Simulation summary

cubic GdPd$_{3}$ in Pm$\bar{3}$m, No. 221 / RPBE (remark: in its own antiferromagnetic order) / magnetic moment per atom: 0.0 Bohr magnetons per atom; vs measured: saturation moment per atom = 1.75 μB (cubic AuCu3 type, 1.8 K, isothermal magnetisation)
monoclinic CaCuP$_{2}$O$_{7}$ in P2$_{1}$/c, No. 14 / r2SCAN meta-GGA / formation energy: -2.4 eV per atom
SrGa2S4 in Fddd, on the r2SCAN structure / G₀W₀@r2SCAN / calculated minimum direct energy gap: 4.66 eV
rhombohedral K$_{3}$B$_{6}$O$_{10}$Cl in R3m, No. 160 / SCAN / V/N: 13 Å³ per atom; vs measured: volume = 12.99 Å³/atom (296 K, diffraction)
monoclinic CoPS$_{3}$ in C2/m, No. 12 / BEEF-vdW / V/N: 19 Å³ per atom
tetragonal CsAuI$_{3}$ perovskite in I4/mmm, No. 139 / r2SCAN+D4 / lattice parameter a: 8.287 angstrom / unit-cell parameter c: 12.130 angstrom; vs measured: a = 8.285, c = 12.085 Å (tetragonal distorted perovskite, single crystal, 298 K, single-crystal X-ray diffraction)
PbCl2-type ThS$_{2}$ / r2SCAN0 / lattice parameter a: 7.272 angstrom / b lattice parameter: 4.300 angstrom / unit-cell parameter c: 8.624 angstrom; vs measured: a = 7.267, b = 4.273, c = 8.615 Å (diffraction, on the paper's own axes)
pyrochlore La$_{2}$Zr$_{2}$O$_{7}$ / BEEF-vdW / V/N: 15 Å³ per atom; vs measured: volume = 14.26 Å³/atom (diffraction)
orthorhombic Ag$_{8}$GeS$_{6}$ / r2SCAN meta-GGA / cohesive energy E$_{coh}$: 3.20 eV per atom
cubic Cu$_{3}$N in Pm$\bar{3}$m, No. 221 / HSEsol (remark: without LO-TO splitting) / highest-frequency Γ mode without LO–TO splitting: 692 cm⁻¹; vs measured: Cu3N (cubic anti-ReO3, Pm-3m): highest zone-centre phonon = 629.1 cm⁻¹ (film, FTIR reflectivity and transmissivity)
Bi2Ge3O9 in P63/m / vdW-DF3-opt2 / calculated minimum direct energy gap: 2.93 eV
orthorhombic Ba$_{2}$In$_{2}$Se$_{5}$ in Pbca, No. 61 / DFT-LDA / V/N: 29 Å³ per atom; vs measured: volume = 30.57 Å³/atom (diffraction)
paraelectric SbSI in Pnma, on the r2SCAN+rVV10 structure / B3LYP (remark: it relaxed far from the starting structure) / calculated electronic band gap: 2.7 eV; vs measured: optical gap = 1.95 eV (paraelectric, 300 K, optical absorption edge)
zinc-blende CuBr / LAK / second-order elastic constant C$_{33}$: 54.7 GPa / second-order elastic constant C$_{44}$: 15.4 GPa / second-order elastic constant C$_{66}$: 15.4 GPa; vs measured: C44 = 14.7 GPa
fluorite-type HgF$_{2}$ / DFT (PBE) / formation energy: -1.4 eV per atom; vs measured: formation enthalpy = -405 kJ/mol (298 K)
schreibersite (Fe$_{3}$P) / PET-OMat, Reuss's bound at 300 K, on a structure that the potential relaxed and DFT didn't / bulk modulus: 181 GPa; vs measured: bulk modulus = 162.1 GPa (single crystal, 300 K, single-crystal XRD in a diamond anvil cell with neon)
antiperovskite Fe$_{4}$N / HSEsol / local spin moment on Fe: 3.21 Bohr magnetons; vs measured: ordered moment = 2.01 μB (γ' antiperovskite, for Fe, face-centre site Fe II)
orthorhombic La$_{4}$FeSb$_{2}$S$_{10}$ in Pbcm, No. 57 / PBE0 (remark: in its own antiferromagnetic order) / magnetic moment per atom: 0.0 Bohr magnetons per atom
chalcopyrite CuGaTe2 in I-42d / PET-MAD, Reuss's bound at 300 K, on a structure that the potential relaxed and DFT didn't / bulk modulus: 50 GPa; vs measured: bulk modulus = 44 GPa (chalcopyrite)
alpha-Ce$_{3}$Al / HSE06+D3 / formation energy: -0.3 eV per atom; vs measured: formation enthalpy = -108 kJ/mol (powder, 300 K, direct isoperibol calorimetry)
tetragonal Li$_{2}$TiGeO$_{5}$ in P4/nmm, No. 129 / BLYP / high-frequency relative permittivity: 3.64
cubic EuB$_{6}$ in Pm$\bar{3}$m, No. 221 / DFT (PBEsol) / V/N: 10 Å³ per atom; vs measured: volume = 10.51 Å³/atom (diffraction)
cubic Co$_{3}$Al$_{2}$Si$_{3}$O$_{12}$ in Ia$\bar{3}$d, No. 230 / r2SCAN+D4 / lattice parameter a: 11.410 angstrom; vs measured: a = 11.46 Å (diffraction)
K2Hg(CN)4 in Fd-3m / BLYP / lattice parameter a: 13.191 angstrom; vs measured: a = 12.76 Å (spinel)